Calculated properties

formula; symmetry; case; expt.; theory; cell volume per atom [Å^3/atom]
orthorhombic ordered KTe0.5Se0.5; Pnma, orthorhombic; -; -; HSE06+D3; 31.8
monoclinic AlCdCaKS4; Pc, monoclinic; -; -; DFT-r2SCAN; 25.0
trigonal HfLuPO2; P3m1, trigonal; -; -; r²SCAN+rVV10; 14.6
rhombohedral MgBiSe2; R-3m, rhombohedral; -; -; r²SCAN+rVV10; 25.8
orthorhombic PoTe5; Cmcm, orthorhombic; -; -; rev-vdW-DF2; 33.0
rhombohedral MgCa3Te2Br4; R3m, rhombohedral; -; -; r²SCAN+rVV10; 30.9
rhombohedral tin monotelluride (SnTe); R3m, rhombohedral; -; SnTe (Fm-3m): volume 31.55 Å³/atom (diffraction); r²SCAN+rVV10; 31.9
rhombohedral W2ScB6; R-3m, rhombohedral; -; -; DFT-r2SCAN; 9.3
trigonal Sn5Ti4O18; P321, trigonal; -; -; DFT-r2SCAN; 11.2
monoclinic NiGeO4; P2/m, monoclinic; nonmagnetic calculation; -; DFT-r2SCAN; 8.9
monoclinic CoNiAgO4; P2_1/m, monoclinic; -; -; HSEsol; 11.3
MgTaN2; P63/mmc; -; -; DFT-r2SCAN; 10.3
rhombohedral TaHfCu6Te7I; R3m, rhombohedral; -; -; r²SCAN+rVV10; 26.4
BaRuGe3; I4mm; -; -; DFT-r2SCAN; 21.4
SrMg3Te4; P3m1; -; -; DFT-r2SCAN; 35.3
trigonal Ta2Zn4O9; P-3c1, trigonal; -; -; r²SCANh; 10.9
cubic CsSiAsTe; P-43m, cubic; -; -; DFT-r2SCAN; 51.5
LaIrSb3; Pbcm; -; -; DFT-r2SCAN; 25.8
defect chalcopyrite CdAl2S4; I-4; -; volume 22.82 Å³/atom (diffraction); r²SCAN+rVV10; 22.3
MgPt3O6; Cmmm; -; -; DFT-r2SCAN; 11.2
tau-boride Co21Ta2B6; -; -; -; DFT-r2SCAN; 9.8
orthorhombic TaTiKO5; Pnma, orthorhombic; -; -; DFT-r2SCAN; 14.1
tetragonal VNb2O3; P4/mmm, tetragonal; -; -; r²SCAN+U; 12.0
ZnAl6Si2; C2/m; -; -; r²SCAN+rVV10; 15.2